First-principles data

Mg2PbGeAs4 (I-4); LDA; theoretical energy band gap: 0.2 eV
Ga1 Lu1 S1 Se2 Te1 Zn1 (P1, #1); r2SCAN; theoretical energy band gap: 2.5 eV
pyrite-type RuS<sub>2</sub> (Pa-3, #205), at 3 GPa; HSE06; theoretical energy band gap: 1.8 eV; vs experimental value: RuS2 (Pa-3) at ambient pressure: band gap 1.22 eV (single crystal, optical absorption)
Al3 Ga1 N2 P2 (I4/mmm, #139); PBEsol; theoretical energy band gap: 0.0 eV
Ga3NP2 (Imm2), on the lattice of Al3NP2; HLE17; theoretical energy band gap: 0.9 eV
Ge5 Sn3 (P-4m2, #115), -1.5% biaxial strain in the (110) plane; PBEsol; theoretical energy band gap: 0.0 eV
Hf1 Mo2 N6 Nb3 (P3m1, #156); HSE06; theoretical energy band gap: 0.0 eV
orthorhombic Cu<sub>2</sub>GeSe<sub>3</sub> (Imm2, #44), +0.5% biaxial strain in the (010) plane; TM; theoretical energy band gap: 0.0 eV; vs experimental value: unstrained Cu2GeSe3 (Imm2): band gap 0.78 eV (direct)
Ge1 Pb2 Se2 Te1 (P3m1, #156); CAM-B3LYP (remark: doubtful: it relaxed to a cell whose proportions differ from the given one's by over 8%); theoretical energy band gap: 3.3 eV
Nb1 Sn1 Ti2 (Fm-3m, #225); r2SCAN+D3(BJ); theoretical energy band gap: 0.0 eV
Al1 Ti1 (Cm, #8); PBEsol; theoretical energy band gap: 0.0 eV; vs experimental value: Al1 Ti1 (phase not stated): band gap 0 eV (metallic, no gap)
BaIrGa2 (R-3m); HSE06; theoretical energy band gap: 0.0 eV
N3 Ta2 V1 (P-62c, #190), on the lattice of Ta2NbN3; r2SCAN; theoretical energy band gap: 0.0 eV
Br1 Cl1 H2 O2 Pb1 Sr1 (Cm, #8); r2SCANh; theoretical energy band gap: 4.4 eV
B2 Ba2 Mg1 O6 (C2/m, #12); DD-r2SCANH; theoretical energy band gap: 8.4 eV
Cu1 Si1 V2 (P4/mmm, #123); HISS; theoretical energy band gap: 0.0 eV
Al3 Co1 Ta2 (R-3m, #166); TM; theoretical energy band gap: 0.0 eV
Cu1 Hf1 Nb1 Ta1 (F-43m, #216); LDA; theoretical energy band gap: 0.0 eV
Mo1 Ru3 Si4 (R3, #146); BEEF-vdW; theoretical energy band gap: 0.0 eV
C3 Nb1 Ta1 V1 (C2, #5); HSE06; theoretical energy band gap: 0.0 eV
Cd1 P1 Sb1 Si1 (I2<sub>1</sub>2<sub>1</sub>2<sub>1</sub>, #24), on the lattice of CdSiPAs; mBJ; theoretical energy band gap: 1.1 eV
H6 Ir1 Na1 Zn1 (F-43m, #216); HSE06; theoretical energy band gap: 4.3 eV
Pb7 Si3 (R3m, #160); HISS; theoretical energy band gap: 0.0 eV
Mo1 S6 V2 (R-3, #148), +2.4% uniaxial strain along [11-20]; optB88-vdW; theoretical energy band gap: 0.0 eV
Al3 As1 P2 (I-4m2, #119); HSE06; theoretical energy band gap: 2.2 eV
rock-salt TiC (Fm-3m, #225), -0.75% uniaxial strain along [001]; HSE06; theoretical energy band gap: 0.0 eV
Ba1 Ca1 Mg1 (I4mm, #107); r2SCAN; theoretical energy band gap: 0.0 eV
rhombohedral BiAlO<sub>3</sub>, +4.5% shear strain between [1-100] and [11-20]; DD-RSH-CAM; theoretical energy band gap: 4.5 eV
Na2 S1 Sc1 Se3 Y1 (Pm, #6); HSE06; theoretical energy band gap: 2.5 eV
VSb2 (I4/mcm); PBEsol+DMFT; theoretical energy band gap: 0.0 eV
Br1 Cl1 (Cmcm, #63), -0.5% biaxial strain in the (100) plane; HSE06+D3; theoretical energy band gap: 3.2 eV
Ba1 O6 Sr1 Zr2 (Imm2, #44), on the lattice of BaSrPb2O6; HISS; theoretical energy band gap: 5.7 eV